First-principles data

* reaction Rh(Me-amd)* + H* → Rh* + HMe-amd* on Si-terminated MnP-type RhSi(011) (axes b < a < c), HMe-amd: N,N'-dimethylacetamidine, Me-amd: N,N'-dimethylacetamidinate: rev-vdW-DF2 (remark: this method missed its lab check; the saddle is only one stage's, and another may be higher; DFT didn't follow the whole path) Ea relative to separately adsorbed reactants 0.82 eV
* molybdenum disilicide in I4/mmm, C11b, uniaxial tension along [001] superimposed on a constant 8 GPa hydrostatic pressure, remaining stresses relaxed, stress and strain zeroed at the hydrostatic state: DFT (r2SCAN) (remark: past the first instability in r2SCAN) true tensile stress at 12.5% strain 40.5 GPa, true tensile stress at 15% strain 43.3 GPa, true tensile stress at 17.5% strain 44.8 GPa, true tensile stress at 20% strain 45.2 GPa, true tensile stress at 22.5% strain 44.3 GPa, true tensile stress at 25% strain 43.0 GPa
* substitutional iridium on an tantalum site in a-Ni₅₀Ta₅₀, averaged over sites: PBEsol on r2SCAN geometries (remark: not checked against measurements; a learned potential made the glass; only 2 sites gave a value; sites were chosen for an easy hop of the host's atom) solute–vacancy binding energy for an adjacent Ta vacancy (positive = attraction) -0.46 eV, migration energy for exchange with a neighbouring Ta vacancy 0.86 eV
* oxidation of the germanium model compound GeH(GeH₃)(OH)–GeH₃ at its Ge–Ge bond by the HO₂⁻ anion in water, single-step oxidation in 1 M etchant, 3 extra water molecules treated explicitly: PBE0-D3(BJ)/SMD//B3LYP-D4 (remark: this method missed its lab check; the change with temperature is unreliable; ωB97M-V's barriers for Ge and SiGe are far above those from measured etch rates) base-10 logarithm of the per-bond Eyring rate in s⁻¹ at 80 °C and an etchant concentration of 1 mol L⁻¹ 0.6
* cubic aluminum antimonide, F in an interstitial position (Fᵢ): DD-RSH-CAM (remark: a lower state may be missing; spin-orbit coupling matters here, and is left out; this method missed its lab check) transition level (+/−) above Ev 0.28 eV, transition level (+/−) below Ec 1.51 eV
* an intermediate of the gas-phase ligand exchange Ru(CH3)Cp(CO)2 + AlH3 → RuH(CH3)(CO)2 + AlH2Cp, singlet, with both the old and the new bonds: r2SCAN-D4//ωB97X-D3(BJ) (remark: not checked against measurements) ΔH(298 K) relative to separated reactants -76.7 kJ mol⁻¹
* wurtzite gallium(III) nitride in P6₃mc, Ga-site Be (BeGa), defect charge -1, conc. 1E20 cm-3, w/o free-carrier scattering, directional avg.: PBEsol (partly with r2SCAN force constants) + T-matrix and Boltzmann transport (remark: the same calculation in r2SCAN missed its lab check on dopants that give free carriers) phonon thermal conductivity at 300 K with the defect's mass mismatch but unchanged force constants 156 W m⁻¹ K⁻¹
* gallium zinc oxide (amorphous, 1 Ga per 1 Zn), Ga atom (bonded to 4 O; 3.64 Å from the defect) at an O vacancy holding one H (charge -1; as H on metal; the missing O was bonded to 2 Ga and 2 Zn; nearest metals Ga at 1.3 Å, Zn at 1.8 Å, Zn at 2.1 Å, Zn at 3.2 Å and Zn at 3.4 Å): HSE06 on r2SCAN geometries (remark: such values missed their lab check; a learned potential made the glass; metals trap two of the electrons, and in HSE06 such forms are almost never as stable as charge +1) ⁷¹Ga C_Q -17.5 MHz
* the gas-phase ion-pair formation e⁻ + Cu(acac)(PH3) → Cu(PH3)⁺ + acac⁻ + e⁻, acac: acetylacetonato: ωB97M-V//ωB97X-D3(BJ) (remark: not checked against measurements) thermochemical onset at 0 K 7.30 eV
* parallel bilayer of H-WTe2 on H-MoTe2 in AbA BcB stacking, stacking listed bottom to top, anions in uppercase, layers strained to a common in-plane lattice constant: HSE06 on r2SCAN+rVV10 geometries (remark: not checked against measurements) theoretical energy band gap 1.3 eV
* amorphous 10:1:1 indium-gallium-zinc oxide, O atom (bonded to 3 In and 1 Zn; 3.43 Å from the defect) at an O vacancy (charge +2; the missing O was bonded to 2 In and 1 Ga; nearest metals In at 2.0 Å, In at 2.2 Å, Ga at 2.3 Å, In at 3.6 Å and Zn at 3.8 Å): DFT (r2SCAN) (remark: not checked against measurements; a learned potential made the glass; includes a lasting rearrangement of the glass; without the cell's charged background, about 0.2 eV higher per unit of positive charge; with the core hole its sign may differ) initial-state O 1s core-level shift (CLS) from the mean O binding energy in the defect-free film 0.16 eV, initial-state O 1s core-level shift (CLS) from the same atom's binding energy in the pristine structure 0.26 eV
* amorphous Al2O3 with 7.2 OH per nm², W(CO)6 adsorbed, 1.11 nm² cell, gas at 10 Pa: transition-state theory on ωB97M-V//r2SCAN+rVV10 (remark: not checked against measurements; includes a surface proton's move; one patch of a glass that a learned potential made; the slab has a lower form) log10 θ_mol,eq (fractional, non-reactive) at 250 °C -6.1
* low-density amorphous InGaZnO₄ (5.24 g/cm³), O atom (bonded to 2 Ga and 1 Zn; 2.44 Å from the defect) at an O vacancy holding one H (charge -1; as H on metal; the missing O was bonded to 2 In and 2 Zn; nearest metals In at 1.7 Å, Zn at 1.8 Å, In at 2.1 Å, Zn at 2.3 Å and Ga at 3.4 Å): LAK on r2SCAN geometries (remark: such values missed their lab check; a learned potential made the glass; it may ionize in a larger cell; metals trap two of the electrons, and in HSE06 such forms are almost never as stable as charge +1) ¹⁷O quadrupolar coupling constant C_Q 5.73 MHz
* HfO₂ (amorphous) on WSe₂ (monolayer), Hf atom (bonded to 5 O at 2.00 to 2.08 Å and 1 Se at 3.15 Å; 1.6 Å into the amorphous HfO2 from the interface) in a stack: r2SCAN ΔSCF on HSE06+D3(BJ) geometries (remark: atoms' shifts narrowly missed their lab check; one small model of the interface; the frozen core made Hf's shifts 21% too large in test molecules) Hf 4f CLS vs. mean BE inside a-HfO₂ -0.19 eV
* Hg₃Tl in Pm3̄m: DFT (PBEsol) length of lattice vector a 4.651 Å [measured: a = 4.624 Å (diffraction)]
* InGaZnO4 (R3m) with Sb on 6.25% of the Zn sites (7.7×10²⁰ cm⁻³), crystal with Ga and Zn in separate layers, periodic array of neutral dopants, at the undoped r2SCAN lattice, site symmetry m, no spin-orbit coupling: DFT (r2SCAN) (remark: not checked against measurements; the Fermi level is uncertain) EF − EC 0.674 eV
* (2×2) reconstruction of clean GaAs(111)A, reaction CBr4(g) → CBr3* + Br* (dissociative adsorption; CBr3 goes to the As atom and Br to the Ga atom) at two bonded surface atoms (bare Ga and bare As), periodic surface cell, 1.66 nm²: RPBE//r2SCAN+rVV10 (remark: not checked against measurements; other bonds change too) reaction energy ΔE, separated reactants → product -0.47 eV
* amorphous In-Ga-Zn oxide (In:Ga:Zn = 5:1:3), O atom (bonded to 3 In and 1 Zn; 3.80 Å from the defect) at an O vacancy holding one H (charge +1; as H on metal; the missing O was bonded to 3 In and 1 Zn; nearest metals Zn at 1.6 Å, In at 2.1 Å, In at 2.6 Å, Zn at 3.0 Å and In at 3.0 Å): DFT (r2SCAN) (remark: not checked against measurements; a learned potential made the glass; without the cell's charged background, about 0.2 eV higher per unit of positive charge; with the core hole its sign may differ) initial-state O 1s core-level shift (CLS) from the mean O binding energy in the defect-free film -0.32 eV, initial-state O 1s core-level shift (CLS) from the same atom's binding energy in the pristine structure -0.17 eV
* ZrO₂ in the polar orthorhombic Pca2_1 structure with La replacing 12.5% and Ge replacing 6.25% of the cations, charge-balanced by vacancies on 3.12% of the O sites, fully relaxed, one Zr₂₆La₄Ge₂O₆₂ SQS, uniform switching through the tetragonal P4_2/nmc structure: r2SCAN+rVV10 (remark: not checked against measurements; the polar phase is strongly distorted; a more distorted form of the stress-free polar phase is lower; the tetragonal structure is distorted; the reversed state isn't stable) kinetic barrier to reach the tetragonal polymorph 9.9 meV per formula unit
* gas-phase reaction ScCp2(NHtBu) → ScCp2 + NHtBu: ωB97M-V//PBE0-D3(BJ) (remark: not checked against measurements) ΔH_diss(298 K) of the bond 345.3 kJ mol⁻¹, free energy change ΔG for the reaction at 298 K, 1 bar 281 kJ mol⁻¹, free energy change ΔG for the reaction at 500 K, 1 bar 238 kJ mol⁻¹, free energy change ΔG for the reaction at 700 K, 1 bar 195 kJ mol⁻¹
* HBr adsorbed on chlorinated monoclinic HfO2(-111), with 2.3 terminal Cl and 6.9 bridging Cl per nm², coverage 0.76 per nm², intact: r2SCAN+rVV10 (remark: not checked against measurements) E_ads (negative for stable adsorption) -0.28 eV
* the reaction cyclo[C(CH)CCCHCH]* → CHC(C)CHCHC* on Si-terminated NiSi2(111): rev-vdW-DF2 (remark: not checked against measurements; the surface itself rearranges) ΔE of reaction with adsorbates at infinite separation 0.74 eV
* gas-phase reaction SeH(OMe) → SeH2 + HCHO: ωB97M-V//PBE0-D3(BJ) (remark: not checked against measurements) ΔrH(298 K) -18.3 kJ mol⁻¹, free energy change ΔG for the reaction at 298 K, 1 bar -60 kJ mol⁻¹, free energy change ΔG for the reaction at 500 K, 1 bar -88 kJ mol⁻¹, free energy change ΔG for the reaction at 700 K, 1 bar -115 kJ mol⁻¹
* Si–Cs pair (neutral atoms, isolated), lowest-lying state found, measured from the free-atom dissociation limit: scalar-relativistic r2SCAN (remark: not checked against measurements) energy relative to the separated atoms at R = 2 Å 3.257 eV, energy relative to the separated atoms at R = 2.2 Å 1.114 eV, energy relative to the separated atoms at R = 2.4 Å 0.048 eV, energy relative to the separated atoms at R = 2.6 Å -0.965 eV, energy relative to the separated atoms at R = 2.8 Å -1.543 eV
* Al(CH₃)Cl₂ adsorbed on θ-CuAl₂(001) with Al termination: detailed balance with unit sticking on rev-vdW-DF2 (remark: this method missed its lab check on binding energies) base-10 logarithm of the desorption rate constant in s⁻¹ at 200 °C 0.3, base-10 logarithm of the desorption rate constant in s⁻¹ at 300 °C 3.2, base-10 logarithm of the desorption rate constant in s⁻¹ at 400 °C 5.2
* α-PbO2-type TiO2 with 4 Zr for Ti in 8 formula units, one quasi-random cell, stress-free: HSE06 on r2SCAN+rVV10 geometries (remark: the same calculation in r2SCAN+rVV10 missed its lab check; the α-PbO2-type cell is partly reconstructed; these methods wrongly put other TiO2 phases below rutile; the α-PbO2-type cell's phonons weren't tested) total-energy difference (this phase minus rutile) -60.9 meV per formula unit
* amorphous In-Ga-Zn oxide (In:Ga:Zn = 2:1:2), In atom (neighbours O at 2.09, 2.17, 2.18, 2.19, 2.23 and 2.25 Å; nearest metal Zn at 3.02 Å; 5.12 Å from the defect) at an O vacancy (charge +1; the missing O was bonded to 2 Ga and 1 Zn; nearest metals Ga at 1.6 Å, Zn at 2.2 Å, Ga at 2.7 Å, Zn at 2.9 Å and Ga at 3.4 Å): DFT (r2SCAN) (remark: a learned potential made the glass; this form is never the stable one in HSE06) s contribution to the local spin moment in the PAW sphere 0.001 electrons, l = 1 projected spin population in the atom's PAW augmentation sphere 0.001 electrons, d component of the site-projected spin magnetisation (PAW sphere) 0.000 electrons
* amorphous 4:2:3 indium-gallium-zinc oxide, Zn atom (bonded to 3 O; to 4 O without the defect; 3.77 Å from the defect) at an O vacancy holding one H (charge -1; as H on metal; the missing O was bonded to 1 In, 1 Ga and 1 Zn; nearest metals Zn at 1.8 Å, In at 1.8 Å, In at 2.8 Å, In at 2.9 Å and Ga at 3.1 Å): LAK on r2SCAN geometries (remark: such values missed their lab check; a learned potential made the glass; metals trap two of the electrons, and in HSE06 such forms are almost never as stable as charge +1) ⁶⁷Zn NMR quadrupolar coupling parameter C_Q 48.2 MHz
* amorphous In-Zn oxide (In:Zn = 1:1), O atom (of a hydroxyl; neighbours In at 2.24 Å (which has 5 O), In at 2.31 Å (5 O), In at 2.52 Å (6 O); H at 0.971 Å; 0.97 Å from the defect) at interstitial H (charge -1; as a hydroxyl; nearest metals In at 2.7 Å, In at 2.7 Å, In at 2.9 Å, In at 3.1 Å and Zn at 3.1 Å): r2SCAN ΔSCF (remark: a learned potential made the glass; it may ionize in a larger cell; metals trap two of the electrons, and in HSE06 such forms are almost never as stable as charge +1; includes a lasting rearrangement of the glass; without the cell's charged background, about 0.2 eV higher per unit of positive charge) O 1s chemical shift in binding energy, referenced to the average of all O sites in the defect-free film 1.39 eV
* hydroxylated monoclinic ZrO₂(1̄11) surface bearing 4.5 bridging OH/nm², after 4.5 OH/nm² were substituted by Cl, reaction OH(surface) + HCl(g) → Cl(surface) + H2O(g), 1.33 nm^2 surface supercell: rev-vdW-DF2//r2SCAN+rVV10 (remark: not checked against measurements) mean ΔE_rxn from zero up to this coverage -0.32 eV, interval-averaged reaction energy (coverage from 3.0/nm² to the current coverage) -0.08 eV
* non-crystalline SiBCN with 8 atom % H (represented by Si₂₈B₂₄N₅₄C₈H₁₀), reaction Si-N + HF → Si-F + H-N of one molecule with one Si-N bond, at one 1.83 Å bond picked for a low product, with the attacked Si bonded to 3 N and 1 C, and the leaving N to 1 B and 2 Si at angles of 97° and 127° to the bond: r2SCAN on r2SCAN+rVV10 geometries (remark: barely checked against measurements; the glass is a bond-switching model; this glass's gap and easiest reactions may be those of defects; probably about 0.2 eV too low, to judge by coupled cluster on molecules) ΔE‡ (relative to the separated gas molecule and glass) 0.24 eV, ΔE‡ relative to the molecule's lowest minimum beside the bond 0.45 eV
* rutile TiO2 with 2 Y for Ti and 1 O vacancy in 8 formula units, lowest arrangement found, (101) film clamped to the lattice of RuO2, space group P1, the ideal rutile cell's axes, single domain at 0 K and fixed strain: DFT (LDA) (remark: the same calculation in r2SCAN+rVV10 missed its lab check; the rutile cell is partly reconstructed; the cell is polar, so this may be a frozen ferroelectric's response; undoped rutile TiO2 comes out much too soft) lowest eigenvalue of ε(0) 22.8, middle eigenvalue of the static dielectric tensor 33.7, largest eigenvalue of the static dielectric tensor 56.4